Calculated properties

Ni2ZnO4 in I41/a; MACE-MPA-0 (machine-learned potential); V/N: 10.2 Å3/atom
tetragonal ordered W0.6Mo0.4 in No. 139; PET-OMAD-S (machine-learned potential); V/N: 15.6 Å3/atom
monoclinic SnGeSiN4 in No. 6, +0.5% uniaxial deformation along [100]; DFT (PBEsol); V/N: 12.8 Å3/atom
orthorhombic Sr2OBr2 in No. 65; r2SCAN meta-GGA; V/N: 26.7 Å3/atom
trigonal WMoS2Te2 in No. 156, -1.6% uniaxial deformation along [1-100]; rev-vdW-DF2; V/N: 21.3 Å3/atom
trigonal TaGeSi in No. 153; PET-OMat-S (machine-learned potential); V/N: 15.6 Å3/atom
RbTe2Se6 in R-3m; PET-MAD-S 1.6 (machine-learned potential); V/N: 34.9 Å3/atom
rhombohedral Zr6CN3 in No. 146, +0.75% uniaxial deformation along [0001]; DFT (PBE); V/N: 14.8 Å3/atom
Ba2SmCu3O7 in Pmmm, +1.2% biaxial strain in the (001) plane; MACE-MPA-0 (machine-learned potential); V/N: 14.2 Å3/atom; vs experiment: unstrained Ba2SmCu3O7 (Pmmm): volume = 13.57 Å³/atom (diffraction)
orthorhombic AgCdVO4 in No. 62, -3.6% uniaxial deformation along [001]; DFT (PBE); V/N: 13.8 Å3/atom; vs experiment: unstrained AgCdVO4 (Pnma): volume = 13.29 Å³/atom (diffraction)
orthorhombic TaNbCN in No. 25, +2% uniaxial deformation along [010]; r2SCAN meta-GGA; V/N: 11.3 Å3/atom
L12 NiAu3 in No. 221, +3% uniaxial deformation along [110]; DFT (PBEsol); V/N: 15.7 Å3/atom
monoclinic Mg2ZnCl6 in No. 12, biaxially strained by +1% in the (001) plane; PBE+D3(BJ); V/N: 22.1 Å3/atom
trigonal lithium niobate; PET-OMAD-S (machine-learned potential); V/N: 10.5 Å3/atom; vs experiment: volume = 10.61 Å³/atom (293 K, diffraction)
CdHgSeTe in P3m1; r2SCAN meta-GGA; V/N: 32.3 Å3/atom
In2GaAl2Sb5 in Cm, -3% biaxial strain in the (001) plane; PET-MAD-S 1.6 (machine-learned potential); V/N: 30.4 Å3/atom
tetragonal TiHfCN in No. 123, biaxially strained by -1.6% in the (100) plane; SevenNet-l3i5 (machine-learned potential); V/N: 11.0 Å3/atom
wurtzite zinc sulfide; DFT (PBEsol); V/N: 19.3 Å3/atom; vs experiment: volume = 19.81 Å³/atom (diffraction)
rhombohedral RuCo3GeSi3 in No. 146; PET-OMat-S (machine-learned potential); V/N: 11.9 Å3/atom
monoclinic Ga5AlN6 in No. 8, at 2.5 GPa; GFN1-xTB (tight binding); V/N: 12.5 Å3/atom
MoNb3S4Se4 in P3m1; PBE+D3(BJ); V/N: 19.6 Å3/atom
cubic perovskite AlBiO3 in No. 221, at 5 GPa; AM05; V/N: 10.3 Å3/atom
defect chalcopyrite cadmium gallium telluride, biaxially strained by -2% in the (100) plane; PET-OMAD-S+D3(BJ) (machine-learned potential); V/N: 29.0 Å3/atom; vs experiment: unstrained CdGa2Te4 (I-4): volume = 31.32 Å³/atom (diffraction)
delta-titanium hydride in No. 225; MACE-MPA-0 (machine-learned potential); V/N: 7.1 Å3/atom; vs experiment: volume = 7.25 Å³/atom (diffraction)
tetragonal ordered InP0.5As0.5 in No. 115; LAK; V/N: 28.2 Å3/atom
monoclinic Sn3Ge2Si in No. 8, -2.4% uniaxial deformation along [100]; r2SCAN meta-GGA; V/N: 27.7 Å3/atom
1T-SnSe2 in P-3m1, +1.5% uniaxial strain along [1-100]; revPBE+D3(BJ); V/N: 24.9 Å3/atom; vs experiment: unstrained SnSe2 (P-3m1): volume = 25.64 Å³/atom (diffraction)
monoclinic ordered Si1.5Ge1.5N4 in No. 6, biaxially strained by -2.25% in the (001) plane; MACE-MPA-0 (machine-learned potential); V/N: 11.3 Å3/atom
orthorhombic BaSrZrTiO6 in No. 47, -2.4% uniaxial deformation along [010]; CHGNet 0.3.0 (machine-learned potential); V/N: 13.7 Å3/atom
Zn2SiGeN4 in Pc, -2% biaxial strain in the (001) plane; DFT (PBEsol); V/N: 10.5 Å3/atom
hexagonal ordered Hf0.5Zr0.5N in No. 187; DFT (PBE); V/N: 11.9 Å3/atom
tetragonal Sc3V3Tl2C2 in No. 115; r2SCAN meta-GGA (remark: doubtful); V/N: 16.4 Å3/atom